First-principles data

[PBE] (010)-oriented GaIn5As6 surface (Cm, No. 8), film 13.0 angstroms in thickness: ionization potential = 4.81 eV
[r²SCAN] (10-10)-oriented SnKAs surface (P63mc, No. 186), film 7.1 angstroms in thickness: ionization potential = 3.21 eV
[revPBE] platinum diselenide, 2D slab: ionization potential = 5.62 eV
[rev-vdW-DF2] Ge2SSe (P21/m), sheet, 1 layer: ionization potential = 4.80 eV [expt.: Ge2SSe (alloy, Pnma): ionisation energy 5.6 eV (XPS)]
[HSE06] orthorhombic germanium selenide, 2D slab, 1-layer slab: ionization potential = 4.79 eV [expt.: GeSe (orthorhombic (GeS-type, Pnma)): ionisation energy 5.47 eV (photoemission)]
[LDA] GeCrTe3 (R-3), sheet, 2 layers: ionization potential = 5.13 eV
[PBEsol] rhombohedral Al4C3 (R-3m), (11-20) surface, 8.3 Å film: ionization potential = 4.82 eV
[PBEsol] (11-20)-oriented Al2In3P3As2 surface (R3m, No. 160), film 6.1 angstroms in thickness: ionization potential = 5.34 eV
[LAK] (110)-oriented lithium hydride surface (Fm-3m, No. 225), film 18.3 angstroms in thickness: ionization potential = 4.69 eV
[HSE06@PBE] (11-20)-oriented AlGaInAs3 surface (P3m1, No. 156), film 4.2 angstroms in thickness: ionization potential = 5.75 eV
[PBEsol] (100)-oriented Cd3SSeTe surface (Imm2, No. 44), film 8.9 angstroms in thickness: ionization potential = 5.47 eV
[HSE06@PBE] layered hexagonal AlN (P63/mmc), (11-20) surface, 6.6 Å film: ionization potential = 5.72 eV [expt.: AlN (P63mc): ionisation energy 9.5 eV (air-exposed epitaxial film, unchanged after sputter and anneal, synchrotron ARUPS)]
[PBEsol] (010)-oriented Sr3P4 surface (Fdd2, No. 43), film 12.9 angstroms in thickness: ionization potential = 3.32 eV
[PBEsol] (110)-oriented Li2ClF surface (P4/mmm, No. 123), film 7.1 angstroms in thickness: ionization potential = 7.33 eV
[HSE06@PBE] (10-10)-oriented mercury selenide surface (P3221, No. 154), film 12.4 angstroms in thickness: ionization potential = 6.37 eV [expt.: HgSe (F-43m): ionisation energy 5.8 eV (photoelectric threshold)]
[HSEsol] (001)-oriented TiGe2O6 surface (C2, No. 5), film 11.6 angstroms in thickness: ionization potential = 9.62 eV